Formula; Space group; System; Theory; Remark; V/N [A^3/atom]; measured
L12 Ni3Co; Pm-3m; -; HSE06 hybrid DFT; doubtful: the cells may be in different spin or electronic states, so their differences needn't come from the stated change; 11.1; -
RhPtGe; F-43m; -; DFT-LDA; -; 15.5; -
alpha-BeO; -; +2% biaxial strain in the (10-10) plane; r2SCAN meta-GGA; -; 7.1; unstrained BeO (P63mc): volume = 6.90 Å³/atom (diffraction)
palladinite (PdO); -; -; LAK; -; 13.2; volume = 12.23 Å³/atom (diffraction)
half-Heusler YPtSb; -; -1.5% uniaxial strain along [111]; DFT (PBEsol); -; 23.0; unstrained YPtSb (F-43m): volume = 23.05 Å³/atom (diffraction)
ordered Sn0.5Ge0.5; Imm2, #44; -; SevenNet-l3i5 (machine-learned potential); -; 29.5; -
ordered BeS0.5Se0.5; P-4m2, #115; at 4 GPa; DFT (PBEsol); -; 14.9; -
HgHfN2 (mercury hafnium nitride); R-3m, #166; -; PET-OMat-S (machine-learned potential); -; 15.3; -
Cu5Ge; R32; +0.8% biaxial strain in the (0001) plane; DFT-LDA; -; 11.7; -
Ag2O; P42/mnm; -; HISS; -; 16.0; Ag2O (Pn-3m): volume = 17.98 Å³/atom (diffraction)
ordered Mg0.75Zn0.25O; P-6m2, #187; at 1.5 GPa; r2SCAN meta-GGA; -; 10.9; -
Mn-Os-Al compound Mn2OsAl3; P4/mmm, #123; -; HSE06 hybrid DFT; doubtful; 14.6; -